DFT results

## SSe₅Zn₆ [R3]
optB88-vdW results
calculated smallest direct gap: 1.310 eV

## tetragonal HfO₂, -1.5% biaxial strain in the (110) plane
HSE06@PBE results
calculated smallest direct gap: 6.459 eV
observed: unstrained HfO2 (phase not stated): smallest direct gap = 5.9 eV

## GeO₈Si₃ [C2], +2.4% uniaxial strain along [010]
AM05 results
calculated smallest direct gap: 4.511 eV

## Cs2NaBiCl6 [P4/mmm], at 8 GPa
PBEsol results
calculated smallest direct gap: 1.891 eV

## BiO₃Sc [P4mm], at 5 GPa
r²SCAN results
calculated smallest direct gap: 2.697 eV

## Pb₄SSe₂Te [C2/m], -1% uniaxial strain along [010]
GLLB-SC results
calculated smallest direct gap: 0.963 eV

## HfSi5N8 [Pm]
PBE results
calculated smallest direct gap: 2.995 eV

## tetragonal perovskite O₃PbTi, +0.5% uniaxial strain along [001]
PBEsol results
calculated smallest direct gap: 2.248 eV

## GeSb₄Se₈Sn, atomically thin sheet
HSE03 results
calculated smallest direct gap: 0.860 eV

## CdI2, sheet, +3% biaxial strain in its plane
r²SCAN results
calculated smallest direct gap: 3.117 eV

## C₂HfSi [P6₃mc], -2.25% biaxial strain in the (0001) plane, other dimensions held
PBEsol results
calculated smallest direct gap: 0.768 eV

## AlF₃H₂O₂Pb [P-1], +2.4% biaxial strain in the (001) plane, other dimensions held
AM05 results
calculated smallest direct gap: 4.592 eV

## hexagonal LiO [P6₃/mmc]
GW (G0W0 from PBE) results
calculated smallest direct gap: 5.062 eV
observed: optical gap = 3.0 eV (powder, 295 K, UV/Vis diffuse reflectance)

## Ca3CdO4 [Cmmm]
r²SCAN results
calculated smallest direct gap: 3.450 eV

## HfO₄Si [I-4m2], +1.5% biaxial strain in the (001) plane
HSE06@PBE results
calculated smallest direct gap: 5.960 eV

## WMoSe3Te [P3m1], -3.6% biaxial strain in the (0001) plane
HSE06@PBE results
calculated smallest direct gap: 1.635 eV